DFT results

monoclinic Cd2P3SbSn2 (space group C2), +1.5% (010) biaxial strain | PBEsol (remark: without LO-TO splitting) | top optical phonon 316 cm⁻¹
hexagonal NiSn (space group P63/mmc) | LDA | volume 16 Å³ per atom [measured: volume = 18.18 Å³/atom (diffraction)]
tetragonal Au2BaGa2 (space group I4/mmm), +2.25% [001] uniaxial strain | PBEsol | lowest optical phonon at the zone centre (negative if imaginary) 58.30 cm⁻¹
ZnGa2SeS3 (space group Cm) | PBEsol | calculated band gap 1.6 eV
chalcopyrite CuGaTe2 (space group I-42d) | PBEsol (remark: without LO-TO splitting) | top optical phonon 205 cm⁻¹
LiZn2GaAl (space group I-4m2) | PET-MAD-S 1.6 (machine-learned potential) | energy of formation -0.1 eV per atom
monoclinic AuBi3Fe (space group P21/m) | HSE06 | energy of formation 0.1 eV per atom
rhombohedral GaInO4Zn (space group R3m), +1% (0001) biaxial strain | r2SCAN | energy relative to the unstrained cell 1.902 meV/atom | mean in-plane stress, positive in tension 2.721 GPa